Crystal	Symmetry	System	Theory	Result	lab value
NbP	I41md	+1% (001) biaxial strain	DFT-PBEsol	a-axis lattice constant 3.352 angstrom; lattice parameter c 11.19 angstrom; density ρ 6.544 g/cm³; average nearest-neighbor distance ⟨dNN⟩ 2.524 angstrom; shortest center-to-vertex distance in the Nb coordination polyhedron 2.524 angstrom; longest Nb–X distance (X = first-shell neighbor) 2.539 angstrom	unstrained NbP (NbAs type, I41md): a = 3.33, c = 11.38 Å; unstrained NbP (β, I41md): density 6.54 g/cm³ (X-ray)
VGe2As	-	sheet, -0.5% biaxial strain in its plane	DFT-PBE	average nearest-neighbor distance ⟨dNN⟩ 2.504 angstrom; thickness d from the bottommost to the topmost atom 4.123 angstrom; shortest center-to-vertex distance in the As coordination polyhedron 2.447 angstrom; longest As–X distance (X = first-shell neighbor) 2.712 angstrom	-
HfSn3S8	P-3m1	cell parameters taken from HfSn3Se8	PBE+D3(BJ)	average nearest-neighbor distance ⟨dNN⟩ 2.612 angstrom; ⟨dNN⟩ (S site, 3-fold coordination) 2.620 angstrom	-
wurtzite GaAs	-	-	DFT-PBE	mean atomic volume 23.8 Å³/atom	GaAs (F-43m): volume 22.59 Å³/atom (diffraction)
BAlAsSb	R3m	-	DFT-PBE	computed Eg (direct) 1.063 eV	-
moissanite-6H (SiC)	-	-	GFN1-xTB (tight binding)	hole conductivity effective mass (directional harmonic mean) 0.925 m₀	hole mass 1 m_e (6H)
CsRbCl2	P-3m1	+2% biaxial strain in the (0001) plane	MACE-MPA-0 (machine-learned potential)	strain energy Es 1.752 meV/atom; ⟨σ∥⟩ (tension positive) 0.322 GPa	-
Hf2ZrCr2N5	R3m	+1.5% (0001) biaxial strain	DFT-PBEsol	mean atomic volume 10.5 Å³/atom	-
ScInN2	P4/mmm	-	LAK	computed VBM–CBM gap 1.24 eV	-
MoHfP2	P-3m1	-	DFT-PBE	mean atomic volume 16.1 Å³/atom	-
FePtPdNi	Pmmm	+3% (001) biaxial strain	MACE-MPA-0 (machine-learned potential)	strain energy Es 15.81 meV/atom; ⟨σ∥⟩ (tension positive) 5.899 GPa	-
HfZr	P-6m2	-	DFT-PBEsol	mean atomic volume 22.0 Å³/atom	-